Computed values

Within r2SCAN+rVV10, Pb4GeTe5(10-110) surface in R-3m (remark: the crystal distorts in a learned potential) is found to have a semilocal electron affinity of 3.69 eV and a semilocal ionisation energy of 4.51 eV. silicon monoselenide in Cmc2_1 was studied in r2SCAN+D4, where its energy of a vacancy of Se in a face equals 2.30 eV. Within r2SCAN+rVV10, In2TeS2 in Cc is found to have a shear modulus of 14 GPa and a Young's modulus of 36 GPa. Within r²SCAN, mariinskite (beryllium chromite) is found to have a density of 4.65 g/cm³, an energy above competing phases of -9 meV/atom and a cohesive energy of 5.75 eV/atom. In the lab, it shows a density of 4420 kg/m³. YSbSe3 in P21/m was studied in r2SCAN+D4, where its net moment equals 0.0 μB/atom. Hg4Cu8AgSi3Te8Se8 in C2 was studied in r2SCAN+rVV10, where its net moment equals 0.0 μB/atom. Within r²SCAN, Pd3Te8(10-10) surface in R-3 is found to have a surface energy of 0.3 J/m2. lead scandium antimonate in Imm2 was studied in HSE, where its energy of formation equals -1.9 eV/atom. Within r2SCAN+rVV10, lanthanum orthoantimonate in P2_1/c is found to have a density of 6.18 g/cm³, an energy above competing phases of -36 meV/atom and a cohesive energy of 5.67 eV/atom. V4BaO8 in C2/m was studied in r2SCAN+U, where its bulk modulus equals 79 GPa. Within GGA-PBEsol, Al5Ge(131) surface in Cmmm is found to have a work function of 4.2 eV. wurtzite InAs in P63mc was studied in HSE, where its computed least direct gap equals 0.47 eV. Experimentally, InAs (wurtzite, P63mc) has a band gap of 0.44 eV (nanostructure, 300 K, polarized photocurrent spectroscopy). Zn3Sr2O5 in Amm2 was studied in r²SCAN, where its computed band gap equals 2.4 eV. dinickel orthosilicate spinel was studied in r2SCAN+U, where its net moment equals 0.0 μB/atom. Pd5Se2 in C2/c was studied in r²SCAN (remark: −4.11 eV on another face), where its adsorption energy of H less that of OOH by r2SCAN equals -4.63 eV. TaTeS in P2_1/m was studied in r2SCAN+rVV10, where its net moment equals 0.0 μB/atom. Within r²SCAN, IrFeSr2O6(100) surface in P-1 is found to have a surface energy of 1.3 J/m2. Sc3SeS3(100) surface in I4_132 was studied in r²SCAN (remark: on (100), next to Sc), where its barrier to splitting adsorbed H2 in r2SCAN equals 1.15 eV, its barrier to splitting gaseous H2 in r2SCAN equals 0.966 eV, its energy of H2's fragments side by side in r2SCAN equals 0.53 eV and its transition-state energy for splitting H2 in r2SCAN equals 0.97 eV. The (0001) surface of TiVO3 in R3c was studied in r²SCAN (remark: may be polar), where its surface energy equals 1.7 J/m2. Sn2AlTbO7 in P2_1/c was studied in r2SCAN+rVV10, where its shear modulus equals 47 GPa and its Young's modulus equals 124 GPa. strontium diselenite(001) surface in P-1 was studied in r²SCAN, where its ionization energy equals 6.9 eV. Ag2SiTe2Se in Cmc2_1 was studied in HSE, where its complexity factor of the holes in HSE06 equals 1.2, its hole mass in HSE06, in the lightest direction equals 0.43 mₑ, its hole mass in HSE06, in the heaviest direction equals 1.77 mₑ, its least vertical distance from the holes' band to the next, near its edge, in HSE06 equals 0.38 eV, its assured complexity factor of the holes in HSE06 equals 1.2 and its assured density-of-states mass of the holes in HSE06 equals 0.93 mₑ. Within HSE06+D3, Bi3AsTe6 in R3m is found to have an energy of formation of -0.2 eV/atom. ordered GaSb0.5P0.5 in I-42d was studied in HSE, where its computed least direct gap equals 1.70 eV and its computed band gap with spin-orbit coupling equals 1.51 eV. Within GGA-PBEsol, TiCu2 in Cmcm (compare: mixture) is found to have a volume in PBEsol of 12.84 Å³ per atom, a formation energy in PBEsol of -0.121 eV per atom and a largest moment on an atom in PBEsol of 0.00 μB. Ag2InGaSe4 in I-4 was studied in the study of doping limits (r2SCAN+rVV10, against HSE06's band edges), where its n-type doping limit below the conduction-band bottom equals 0.12 eV and its p-type doping limit above the valence-band top equals -0.01 eV. Within HSE, AlZnSiSb3 in Cm is found to have a computed band gap of 0.4 eV. Ga16Bi7PS32 in I4 was studied in r2SCANh, where its energy of formation equals -0.7 eV/atom. Within r2SCAN+D4, BiAl7C32N16H32Br24 in C2 is found to have a volume of 16 Å³/atom. ordered CdSnSb1.5P0.5(100) surface in C2 was studied in r²SCAN, where its surface energy equals 0.5 J/m2. CaAlTaO5 in C2/c was studied in the study of doping limits (r2SCAN, against HSE06's band edges), where its p-type doping limit above the valence-band top equals 1.76 eV. Within r²SCAN, the (102) surface of CaRh2P2 in I4/mmm is found to have a work function of 4.1 eV.